DFT results

DFT-PBEsol gives cubic NaMnF3 (Pm-3m) (remark: not the ground state) a net magnetization of 1.00 μB per atom. DFT (LDA) predicts that hexagonal NiRu2Co (P-6m2) (with the lattice vectors of MoRu2Co) has a net magnetization of 0.20 μB per atom. AM05 gives monoclinic H2InFeO4 (Pm) (remark: not the ground state) a net magnetization of 0.62 μB per atom. DFT-PBEsol predicts that orthorhombic CrNbS4 (Cmmm) (-2.25% (001) biaxial strain) has a net magnetization of 0.41 μB per atom. DFT-PBE predicts that monoclinic MnFe2Ni3 (P2/m) (+2% (001) biaxial strain) has a net magnetization of 1.78 μB per atom. DFT-r2SCAN predicts that tetragonal Bi2FeAlO6 (P4/mmm) (remark: doubtful) has a net magnetization of 0.47 μB per atom. r2SCAN+rVV10 predicts that cubic Sr2FeTeO6 (Fm-3m) has a net magnetization of 0.41 μB per atom. DFT-r2SCAN gives Cr2OSI2 (Pmm2) (at 2 GPa) a net magnetization of 1.00 μB per atom. DFT-PBE predicts that tetragonal Cs2CrCl4 (I4/mmm) (+1% (001) biaxial strain) has a net magnetization of 0.57 μB per atom. DFT-PBEsol gives cubic Co3O4 (Fd-3m) (under biaxial strain of -2.25% in the (111) plane, other dimensions fixed) (remark: not the ground state) a net magnetization of 0.43 μB per atom. DFT-r2SCAN predicts that tetragonal CaCo2Ge2 (I4/mmm) (with the lattice vectors of CaPd2Ge2) has a net magnetization of 0.31 μB per atom. DFT-PBEsol gives hexagonal ZrRu6Si6 (P6/mmm) (remark: doubtful) a net magnetization of 0.04 μB per atom. DFT-PBE predicts that SrAsFeMnO6 (R3) has a net magnetization of 0.20 μB per atom. DFT-PBEsol gives trigonal Fe3Ir6GeSi2 (P-3m1) a net magnetization of 0.87 μB per atom. DFT (LDA) gives orthorhombic MnCoP (Pnma) (-2.25% (001) biaxial strain) a net magnetization of 0.99 μB per atom. As measured, unstrained MnCoP (Pnma) has a saturation moment per atom of 1.01 μB (powder, magnetization). PW91 predicts that tetragonal Mn7PtPd6 (P4/mmm) has a net magnetization of 2.21 μB per atom.